PBEsol gives CdMnSeTe (space group Cm, monoclinic) a formation energy of -0.27 eV/atom.
LDA predicts that ordered NbAs0.25P0.75 (space group P1, triclinic) has a formation energy of -1.02 eV/atom.
PBEsol gives ordered Hf0.2Ti0.8N (space group I4/m, tetragonal) (remark: doubtful: it includes the strain energy of another functional's geometry) a formation energy of -2.00 eV/atom.
r2SCAN predicts that CdSnSeTe (space group Ima2, orthorhombic) has a formation energy of -0.34 eV/atom.
PBE+U gives Be4EuCo4 (space group P42/nmc, tetragonal) a formation energy of 0.00 eV/atom.
PBE predicts that Ni6InPb (space group Pmm2, orthorhombic) has a formation energy of 0.04 eV/atom.
PBE gives Be15Nb6Ni8 (space group Fm-3m, cubic) a formation energy of -0.38 eV/atom.
vdW-DF-C09 gives ordered SrZr0.5Hf0.5O3 (space group I4/m, tetragonal) (remark: doubtful: it includes the strain energy of another functional's geometry) a formation energy of -3.70 eV/atom.
PBEsol predicts that RuFe2Co (space group P4/mmm, tetragonal) has a formation energy of 0.12 eV/atom.
PBE gives C11b Hf2Cu a formation energy of -0.16 eV/atom.
r2SCAN gives ordered Al0.5InGa0.5O3 (space group R3, rhombohedral) (remark: doubtful: it includes the strain energy of another functional's geometry) a formation energy of -2.21 eV/atom.
SevenNet-l3i5 (machine-learned potential) predicts that EuRhPdAl9 (space group P-6m2, hexagonal) has a formation energy of -0.50 eV/atom.
SCAN gives RuCoB2 (space group P21/m, monoclinic) a formation energy of -0.23 eV/atom.
PBE+U gives Sr5Ni2V3O14 (space group P-3m1) a formation energy of -2.54 eV/atom.
SevenNet-0 (machine-learned potential) predicts that InLi3O2 (space group Cmme) (remark: doubtful: it relaxed to a cell whose proportions differ from the given one's by over 8%) has a formation energy of -1.31 eV/atom.
PBE+D3(BJ) predicts that Hg5S3Se2 (space group R3m) (remark: doubtful: it includes the strain energy of another functional's geometry) has a formation energy of -0.16 eV/atom.
SCAN gives CdMnTe2 (space group Cm, monoclinic) (remark: doubtful: it includes the strain energy of another functional's geometry) a formation energy of -0.48 eV/atom.
r2SCAN+D3(BJ)-ATM predicts that CSn3O8 (space group R3m) (remark: doubtful: it includes the strain energy of another functional's geometry) has a formation energy of -1.03 eV/atom.
PBE predicts that Li2GdIn (space group Fm-3m, cubic) has a formation energy of -0.30 eV/atom.
PBE gives Mg3V9FeSi5 (space group P-62m, hexagonal) a formation energy of -0.14 eV/atom.
PBE predicts that Cu3Pt (space group Fm-3m, cubic) has a formation energy of -0.09 eV/atom. Measurements on Cu3Pt (Pm-3m) find a formation enthalpy of -43.19 kJ/mol (powder, direct synthesis calorimetry).
SevenNet-l3i5 (machine-learned potential) gives ordered Zr0.25Ti0.75N (space group Pm-3m, cubic) a formation energy of -1.69 eV/atom.
PBE predicts that KLaHfTiO6 (space group F-43m) (remark: doubtful: it includes the strain energy of another functional's geometry) has a formation energy of -3.04 eV/atom.
r2SCAN predicts that Sr2HfSnO6 (space group Fm-3m, cubic) has a formation energy of -3.12 eV/atom.
PBEsol gives SrRuSe3 (space group Imma, orthorhombic) a formation energy of -0.71 eV/atom.
SevenNet-0 (machine-learned potential) predicts that RuPdAl2 (space group P4/mmm, tetragonal) has a formation energy of -0.89 eV/atom.
PBEsol predicts that Zn3PAs (space group Cmme) has a formation energy of 0.04 eV/atom.
PET-OMAD-S (machine-learned potential) predicts that defect chalcopyrite cadmium selenogallate (space group I-4, tetragonal) has a formation energy of -0.59 eV/atom.
MACE-MPA-0 (machine-learned potential) gives PbSnS2 (space group Pmm2) a formation energy of -0.47 eV/atom.
r2SCAN+D3(BJ) gives Cu2CdSnO4 (space group I4mm, tetragonal) a formation energy of -0.87 eV/atom.
PET-OMat-S (machine-learned potential) predicts that Nb2Si4C5 (space group R-3m) (remark: doubtful: it includes the strain energy of another functional's geometry) has a formation energy of -0.04 eV/atom.
PBE predicts that beta-TiCl3 (space group P63/mcm) (remark: doubtful: it includes the strain energy of another functional's geometry) has a formation energy of -1.65 eV/atom. Experiment gives TiCl3 (phase not stated) a formation enthalpy of -172.3 kcal/mol (298 K, reduction equilibria).